MoTl₂F₅ in Pnma by r2SCAN+U -> net magnetization 0.0 μB/atom
Fe4Co in I4/m by DFT (r2SCAN) -> net magnetization 2.5 μB/atom
Sn₂Al₂Ca₂O₉ in Pbcn by r2SCAN+rVV10 -> net magnetization 0.0 μB/atom
beta-sodium borohydride in P4₂/nmc by r2SCAN+rVV10 -> net magnetization 0.0 μB/atom
PdMnO₄ in P2/m by r2SCAN+U -> net magnetization 0.0 μB/atom
antiperovskite RhFe₃N by DFT (r2SCAN) -> net magnetization 1.9 μB/atom [experiment: saturation moment per atom 1.66 μB (powder, saturation magnetisation)]
ordered Mg₀.₅Hg₀.₅Te in R3m by DFT (r2SCAN) -> net magnetization 0.0 μB/atom
MnP-type nickel monosilicide in Pnma by DFT (r2SCAN) -> net magnetization 0.0 μB/atom
Ti₃O₃N₂ in Cmcm by hybrid DFT (HSE06) -> net magnetization 0.0 μB/atom
chalcopyrite magnesium germanium phosphide by DFT (LDA) -> net magnetization 0.0 μB/atom
Br₃Cl in P-1 by rev-vdW-DF2 -> net magnetization 0.0 μB/atom
SrGe₃ in I4/mmm by DFT (r2SCAN) -> net magnetization 0.0 μB/atom
AlGaMgS₄ in I-4 by DFT (r2SCAN) -> net magnetization 0.0 μB/atom
SnZnGd in P6₃/mmc by DFT (r2SCAN) -> net magnetization 0.0 μB/atom
GaCuMn in Imma by DFT (r2SCAN) -> net magnetization 0.0 μB/atom
ScBaNaSi₂O₇ in P2₁/m by DFT (r2SCAN) -> net magnetization 0.0 μB/atom
Re₂Ba₆ON₆ in R-3 by DFT (r2SCAN) -> net magnetization 0.0 μB/atom
rhombohedral cuprous ferrite by r2SCAN+U -> net magnetization 0.0 μB/atom [experiment: saturation moment per atom 1.25 μB (delafossite, rhombohedral, powder, in a saturating field, 8 K, pulsed-field magnetization)]
Cu₂MgLa in P6₃/mmc by DFT (r2SCAN) -> net magnetization 0.0 μB/atom
Fe7Ge in P4/mmm by DFT (r2SCAN) -> net magnetization 2.3 μB/atom
Co₄ZrSc₅ in Cm by DFT (r2SCAN) -> net magnetization 0.0 μB/atom
cobalt indate (CoIn₂O₄) in Fd-3m by r2SCAN+U -> net magnetization 0.0 μB/atom
Hf4C3N in R-3m by DFT (r2SCAN) -> net magnetization 0.0 μB/atom
triclinic CaSi₂O₅ by DFT (r2SCAN) -> net magnetization 0.0 μB/atom